Calculated properties

formula & space group & case & method & remark & result & experiment \\
\hline
Ge2Se3 & C2/c, monoclinic & - & PET-OMat-S (machine-learned potential) & doubtful: it relaxed to a cell whose proportions differ from the given one's by over 8% & mean atomic volume 27 Å3/atom & - \\
Au2Cu3 & I4/mmm, tetragonal & - & PET-MAD-S 1.6 (machine-learned potential) & - & mean atomic volume 14 Å3/atom & - \\
C5H5Cl3Ti & P21/m, monoclinic & at 0.5 gigapascals & HSE06+D3(BJ) & - & computed minimum vertical band gap 3.801 eV & - \\
WPd3 & P4/mmm & - & DFT-r2SCAN & - & mean atomic volume 15 Å3/atom & - \\
body-centered cubic elemental silver & - & +1.2% axial strain in the [001] direction & optB88-vdW & - & density of states within about 0.2 eV of the Fermi energy 0.280 states/eV per atom; mean Fermi velocity ⟨v_F⟩ 13.92 10⁵ m/s & - \\
C10H12Br2CuN4O2 & P-1, triclinic & - & r2SCAN+D3(BJ) & - & largest atomic spin magnetic moment 0.556 μB & - \\
MgLuCu2 & Fm-3m, cubic & - & DFT-HSE06 & - & mean atomic volume 18 Å3/atom & - \\
Pd5Ag2As & I4/mmm, tetragonal & -0.75% biaxial strain parallel to (110) & DFT-r2SCAN & - & density of states within about 0.2 eV of the Fermi energy 0.456 states/eV per atom; ΔE vs. the undeformed cell 0.378 meV/atom; average in-plane stress (σ_xx + σ_yy)/2 (tensile > 0) -0.518 GPa & - \\
AgYPo2 & R-3m, rhombohedral & - & LDA (VWN) & - & CBM effective mass 0.41 m_e & - \\
MnV2B4 & Immm, orthorhombic & same cell size and shape as MnFe2B4 & PBEsol+DMFT & - & highest long-lived on-site d-electron moment in the paramagnetic (PM) phase 1.028 μB; instantaneous d-shell moment (maximum over sites) 2.058 μB; quasiparticle mass enhancement 1/Z 2.443 & - \\
C7H8N4S & P21, monoclinic & - & HSE06+D3 & - & computed electronic band gap 3.6 eV & - \\
Ca2Pd4AgSb3 & P-4m2, tetragonal & - & DFT-PBEsol & - & minimum optical phonon frequency ω_min at the Γ point (imaginary modes negative) 24.44 cm⁻¹ & - \\
AgIn2AsS4 & Pmn21, orthorhombic & - & DFT-PBEsol & - & E_form -0.2 eV per atom & - \\
La2Cu3Al4Ge & P-4m2, tetragonal & same cell size and shape as La2Au3Al4Ge & DFT-r2SCAN & - & density of states within about 0.2 eV of the Fermi energy 0.399 states/eV per atom & - \\
C4H6N2S2Sn & Pmmn, orthorhombic & at 1 gigapascals & r2SCAN+D3(BJ) & - & mean atomic volume 13 Å3/atom & C4H6N2S2Sn (Pmmn) at ambient pressure: volume 13.92 Å³/atom (174 K, diffraction) \\
Zr2Ag2ZnF14 & C2/m & - & DFT-HSE06 & - & E_form -2.8 eV per atom & - \\
Nb3WFe2 & P4/mmm, tetragonal & FM spin arrangement & DFT-PBEsol & - & mean atomic volume 15 Å3/atom & - \\
WMo3S2Se6 & P3m1, trigonal & - & rev-vdW-DF2 & - & E_form -0.7 eV per atom & - \\
MgSnO2 & I4mm & - & r2SCAN+D3(BJ) & - & E_form -2.1 eV per atom & - \\
Ga2Sb2STe5 & - & sheet & DFT-PBEsol & doubtful & work function 4.7 eV & - \\
PdNi2Ag2In & P3m1, trigonal & - & WC & - & density of states within about 0.2 eV of the Fermi energy 0.604 states/eV per atom & - \\
vanadium monoselenide & P63/mmc, hexagonal & -1% biaxial strain parallel to (0001) & DFT-HSE06 & not the ground state & largest atomic spin magnetic moment 2.730 μB; ΔE vs. the undeformed cell 1.876 meV/atom; average in-plane stress (σ_xx + σ_yy)/2 (tensile > 0) -1.560 GPa & - \\
SrAuO2 & R-3m, rhombohedral & - & DFT-PBEsol & - & bulk modulus B 62 GPa & - \\
NbV7B8 & C2, monoclinic & +2% biaxial strain parallel to (001) & v2-sregTM & - & density of states within about 0.4 eV of the Fermi energy 0.377 states/eV per atom & - \\
Sr2CdAl7 & P-4m2, tetragonal & - & MACE-MPA-0 (machine-learned potential) & - & single-crystal elastic constant C44 29.24 GPa; ν_VRH 0.266; v_L (polycrystal) 5.077 km/s; transverse sound velocity v_t of the polycrystalline aggregate 2.868 km/s; Debye temperature (elastic) 335.9 K & - \\
TiMnIrGe & F-43m, cubic & - & LDA (VWN) & doubtful: the gap is so narrow that the bands may be crossed or inverted & computed minimum vertical band gap 0.334 eV & - \\
Sr2CdZnO2Se2 & P3m1, trigonal & same cell size and shape as Sr2CdZnO2S2 & DFT-PBEsol & - & single-crystal elastic constant C13 62.92 GPa; single-crystal elastic constant C33 97.35 GPa; single-crystal elastic constant C44 32.62 GPa; ν_VRH 0.347; v_L (polycrystal) 4.606 km/s; transverse sound velocity v_t of the polycrystalline aggregate 2.231 km/s & - \\
Ag7Pb & Fm-3m, cubic & - & DFT-PBEsol & - & mean atomic volume 18 Å3/atom & - \\
KBa2O6Cl & R-3m, rhombohedral & - & DFT-PBEsol & - & transverse sound velocity v_t of the polycrystalline aggregate 2.859 km/s; Debye temperature (elastic) 396.1 K & - \\
xenon & Fm-3m, cubic & at 4.5 gigapascals & TM & - & computed electronic band gap 6.2 eV & Xe (solid, Fm-3m) at ambient pressure: band gap 9.28 eV (exciton absorption spectrum) \\
Mo2Co3Si4 & Imm2, orthorhombic & (001) in-plane biaxial strain of +3.6%, no out-of-plane cell relaxation & DFT-r2SCAN & - & density of states within about 0.2 eV of the Fermi energy 0.763 states/eV per atom; average in-plane stress (σ_xx + σ_yy)/2 (tensile > 0) 14.34 GPa & - \\
YAgCd & C2/m & - & DFT-HSE06 & doubtful: it relaxed to a cell whose proportions differ from the given one's by over 8% & density of states within about 0.2 eV of the Fermi energy 0.464 states/eV per atom; arithmetic mean of the Voigt and Reuss shear moduli 19.77 GPa; Hill-averaged Young's modulus 53.82 GPa; ν_VRH 0.361; v_L (polycrystal) 3.528 km/s; transverse sound velocity v_t of the polycrystalline aggregate 1.646 km/s & - \\